lithium arsenide (Pm-3m, no. 221)
functional: PET-OMAD-S (machine-learned potential)
longitudinal speed of sound in a polycrystal: 4.657 km/s
transverse speed of sound in a polycrystal: 2.115 km/s
elastic Debye temperature: 289.9 K

SnC (P3m1)
functional: r2SCAN+rVV10
remark: doubtful: it includes the strain energy of another functional's geometry
energy of formation: 1.2 eV/atom

L10 AuCu, +2% biaxial strain in the (001) plane, other dimensions held
functional: PET-OMat-S (machine-learned potential)
remark: without LO-TO splitting
top optical phonon: 168 cm-1

Co2CuAl (P4/mmm, no. 123)
functional: DFT-PBE
net moment: 0.3 μB/atom

vanadium dioxide (I4/mmm, no. 139)
functional: DFT-PBEsol
volume: 23 Å³/atom
lab value: VO2 (P21/c): volume 9.79 Å³/atom (diffraction)

Mo3ReS4Se4 (P3m1, no. 156), at 4 GPa
functional: PBE+D3(BJ)
density of states within about 0.4 eV of the Fermi level: 0.241 states/eV per atom
largest spin moment on one atom: 0.000 μB

molybdenum phosphide (P63/mmc, no. 194), -3% uniaxial strain along [1-100]
functional: DFT-r2SCAN
remark: doubtful
density of states at the Fermi level: 0.406 states/eV per atom

rutile cobalt fluoride, -4.5% biaxial strain in the (001) plane
functional: HSEsol
largest spin moment on one atom: 2.759 μB
lab value: unstrained CoF2 (P42/mnm): ordered moment 2.57 μB (for Co, at a low temperature)

orthorhombic germanium monosulfide, -1.5% biaxial strain in the (100) plane
functional: GW (G₀W₀@PBE)
calculated band gap: 1.0 eV
lab value: unstrained GeS (orthorhombic, Pnma): band gap 1.65 eV (direct)

h-boron nitride, +2.25% shear strain between [11-20] and [1-100]
functional: DFT-PBE
mean electron mass: 0.53 m_e

PdAuSn8 (C222, no. 21), +1% biaxial strain in the (001) plane
functional: DFT-PBE
lattice constant a: 6.643 Å
lattice constant b: 11.81 Å
lattice constant c: 6.552 Å
density: 8.095 g/cm³
mean distance to the nearest neighbour: 2.844 Å
shortest distance from Sn to its first shell of neighbours: 2.831 Å

RbLaTi2S6 (P4/mmm, no. 123)
functional: AM05
density of states within about 0.2 eV of the Fermi level: 0.221 states/eV per atom